Q: What does DFT (r2SCAN) give for Rb₃As₂Cl₉ [P6₃/mmc]?
A: The density is 2.98 g/cm^3, the energy above the convex hull of competing phases is -20 meV per atom and the cohesive energy E_c is 2.88 eV per atom.

Task: estimate the r²SCAN+rVV10 result for copper aluminium disulphide [P3m1].
Answer: heat of formation -0.84 eV per atom

Task: estimate the r²SCAN+rVV10 result for Na2Sr2Th3N6 [R-3m].
Answer: average volume per atom 17.2 Å3/atom

Q: What does the study of adsorption in HSE06 (starting from r²SCAN's structures) give for Ti₅Cu₄(110) [I4/mmm]?
A: The chlorine adsorption energy calculated with the HSE06 hybrid functional is -2.92 eV.

Task: estimate the DFT (r2SCAN) result for Ba₄Sc₂Hf₂O₁₁ [P4/mmm].
Answer: modulus of rigidity (G) 80 GPa and Young's modulus E 202 GPa

Task: estimate the the study of adsorption in HSE06+D4 (starting from r²SCAN's structures) result for Tm₂GeO₅(100) [P2₁/c].
Answer: ΔE_ads(OH) at the HSE06-D4 level 2.13 eV

Task: estimate the r²SCAN+U result for Ca₃V₁₇O₂₀ [C2/m].
Answer: maximum local moment m_max 2.22 Bohr magnetons, volume magnetization μ_0M 0.00 T and energy change from FM to the most stable non-FM ordering -256 meV per magnetic atom

Q: What does DFT (r2SCAN) give for Zr₂RuPd₂Pb₂ [I4/mmm]?
A: The bulk modulus is 71 GPa.

Q: What does DFT (r2SCAN) give for Mg₂SbN₃ [C2/m]?
A: The density is 5.49 g/cm^3, the energy above the convex hull of competing phases is -17 meV per atom and the cohesive energy E_c is 3.92 eV per atom.

Task: estimate the DFT (r2SCAN) result for ZrGa₂ [I4₁/amd].
Answer: average volume per atom 17.7 Å3/atom
When ZrGa2 (Cmmm) is measured, the volume is 17.69 Å³/atom (diffraction).

Task: estimate the DFT (r2SCAN) result for NbMo₃Co₄Si₄ [Cm].
Answer: magnetic moment 0.00 μ_B/atom

Task: estimate the DFT (r2SCAN) result for Li₃Pd₂H₃ [I4/mmm].
Answer: bulk modulus 51 GPa

Task: estimate the DFT (r2SCAN) result for Ba₂Sr₃O(O₂)₄(001) [C2] (remark: perhaps lowered by a distortion).
Answer: surface energy 0.50 J m⁻²

Q: What does RPBE give for the (112) surface of Sc4Rh3Sn [P4/mmm]?
A: The DFT-RPBE NH adsorption energy is -0.96 eV, the DFT-RPBE NH₂ adsorption energy is -1.09 eV and the ΔE_NH* − ΔE_NH₂* calculated with RPBE is 0.13 eV.

Task: estimate the DFT (r2SCAN) result for Hf₄NbC₄N [Cm].
Answer: density 11.96 g/cm^3, energy above the convex hull of competing phases 10 meV per atom, cohesive energy E_c 7.91 eV per atom and electronic DOS g(E_F) 0.22 per eV per atom

Q: What does r²SCAN+rVV10 give for RaBaPt [R3m]?
A: The exfoliation energy (E_exf) is 30.5 meV/Å² and the exfoliation energy without dispersion correction is 22.8 meV/Å².